{"compound": "Ag2 Y1 Zn3", "space_group": "P6/mmm", "system": "(11-20) face", "method": "r2SCAN meta-GGA", "r2SCAN molecular adsorption energy of CH4 [eV]": -0.29}
{"compound": "B2 MnNi", "space_group": "Pm-3m", "system": "(110) surface", "method": "r2SCAN meta-GGA", "ΔE_H* (r2SCAN) [eV]": -0.72, "ΔE_S* (r2SCAN) [eV]": -2.46, "hydrogen adsorption energy minus sulfur adsorption energy with the r2SCAN meta-GGA functional [eV]": 1.74}
{"compound": "CsCl-type RuSi", "space_group": "Pm-3m", "system": "(100) face", "method": "r2SCAN meta-GGA", "surface energy [J/m2]": 1.89}
{"compound": "kutnohorite CaMn(CO3)2", "method": "r2SCAN meta-GGA", "largest atomic magnetic moment [Bohr magnetons]": 4.26, "spontaneous magnetization [T]": 0.00, "E(lowest non-FM order) − E(FM) [meV per magnetic atom]": -4}
{"compound": "Al1 Ge1 O3", "space_group": "P-31m", "method": "HSE06 hybrid DFT", "calculated smallest direct band-gap energy E_g,dir [eV]": 4.99}
{"compound": "Nb4 Ni1 Si1", "space_group": "P4/mcc", "system": "(332) face, spin-unpolarized", "method": "r2SCAN meta-GGA", "surface energy [J/m2]": 2.58}
{"compound": "D019 V3Sn", "system": "spin-unpolarized", "experiment": "V3Sn (P63/mmc): volume = 15.99 Å³/atom (diffraction)", "method": "r2SCAN meta-GGA", "volume [Å^3/atom]": 15.4}
{"compound": "CsCl-type ZrPd", "system": "(211) face", "method": "DFT-LDA", "electron work function [eV]": 3.80}
{"compound": "Ag1 In1 S1 Se1", "space_group": "I212121", "method": "an optimally tuned hybrid (PBE-based)", "optimally tuned short-range exact-exchange fraction [%]": 30.5, "Wannier function spread (tuning orbital) [Å²]": 2.55}
{"compound": "Ag2 Ge1 Hg1 S1 Se3", "space_group": "Pmn21", "method": "NEVPT2", "Co(II) ⁴T1(F) d–d band energy [eV]": 0.755, "⁴T1(P) crystal-field transition energy of divalent cobalt [eV]": 2.32}
{"compound": "Cu1 K1 Te2 Zn1", "space_group": "Pnma", "experiment": "Cu1 K1 Te2 Zn1 (tetragonal, I4/mmm): density = 5.172 g/cm³ (X-ray density)", "method": "r2SCAN meta-GGA", "mass per unit volume [g cm⁻³]": 5.30, "energy relative to the most stable decomposition products [meV per atom]": 50, "atomisation energy per atom [eV per atom]": 2.77}
{"compound": "Al8 Mg1", "space_group": "I4/mmm", "method": "r2SCAN+rVV10", "mass per unit volume [g cm⁻³]": 2.69, "energy relative to the most stable decomposition products [meV per atom]": 22, "atomisation energy per atom [eV per atom]": 3.51, "Fermi-level density of states [per eV per atom]": 0.35}
{"compound": "L12 Ni3Ge", "space_group": "Pm-3m", "system": "(111) face, spin-unpolarized", "method": "DFT (PBEsol)", "surface energy [J/m2]": 1.97}
{"compound": "Ga1 Mo1 Si1", "space_group": "Cmcm", "system": "(111) face", "method": "r2SCAN meta-GGA", "surface energy [J/m2]": 1.17}
{"compound": "CsCl-type RhGa", "experiment": "formation enthalpy = -146.4 kJ/mol (powder, high-temperature direct synthesis calorimetry)", "method": "revTPSS", "heat of formation [eV per atom]": -0.77}
{"compound": "As1 Cu1 Ge1 Hf1", "space_group": "P4/nmm", "system": "(001) face", "method": "the study of adsorption in HSE06+D4 (starting from r2SCAN's structures)", "remark": "on one of two sides that nearly tie", "HSE06+D4 adsorption energy of hydrogen [eV]": -0.60}
{"compound": "Hf7ZrO16", "space_group": "P1", "method": "r2SCAN0", "mass per unit volume [g cm⁻³]": 9.66, "energy relative to the most stable decomposition products [meV per atom]": 0}
{"compound": "La2Pd5Cu5", "space_group": "Pmmm", "system": "(101) surface", "method": "r2SCAN meta-GGA", "electron work function [eV]": 3.65}
{"compound": "Ba3SrSb2O9", "space_group": "P-1", "system": "no spin", "method": "r2SCAN meta-GGA", "mass per unit volume [g cm⁻³]": 5.79, "atomisation energy per atom [eV per atom]": 5.05}
{"compound": "Ge3 Sb1 Th4", "space_group": "Cmmm", "method": "r2SCAN meta-GGA", "shear modulus G [GPa]": 50, "tensile modulus [GPa]": 126}
{"compound": "Co1 Sc2 Zr1", "space_group": "Cmcm", "method": "r2SCAN meta-GGA", "heat of formation [eV per atom]": -0.12}
{"compound": "Os1 P1 Zr1", "space_group": "Pnma", "system": "interstitial He atom", "method": "r2SCAN meta-GGA", "binding energy of a single interstitial He atom [eV]": -3.42, "lattice volume expansion due to a single helium interstitial [Å^3]": 5.6, "net cell magnetic moment change ΔM for one added He atom [Bohr magnetons]": 0.00}
{"compound": "B3 O5 Rb1", "space_group": "P212121", "system": "ion: Cu, by: interstitial, directions: 1", "method": "r2SCAN (on a learned potential's structures, which DFT didn't relax again where its forces were small, with any size correction from that potential's own relaxations)", "remark": "here with no correction for the supercell's size", "interstitial Cu migration barrier along the lowest-energy path [eV]": 0.768}
{"compound": "Au1 Li2 Sb1", "space_group": "F-43m", "experiment": "volume = 16.71 Å³/atom (diffraction)", "method": "r2SCAN+rVV10", "volume [Å^3/atom]": 17.4}